First-principles data

Task: estimate the r2SCAN+U result for rhombohedral Ag$_2$Mn$_3$O$_8$ (R3m).
Answer: largest atomic moment 2.69 μB, magnetisation 0.52 T, size of the spin polarisation at Fermi level 99 % and lead of parallel spins over the best other order 39 meV per magnetic atom

Q: What does GGA-PBE give for orthorhombic FeO(OH) (iron oxyhydroxide) (Pna2$_1$)?
A: The largest atomic moment is 3.20 μB, the magnetisation is 0.00 T and the lead of parallel spins over the best other order is -607 meV per magnetic atom.
Measurements on FeO(OH) (Pnma) find an ordered moment of 4.45 μB (powder, for Fe, neutron diffraction). Measurements on FeO(OH) (goethite, Pnma) find a saturation magnetisation of 0.0025 T (weak parasitic ferromagnetism, approximate).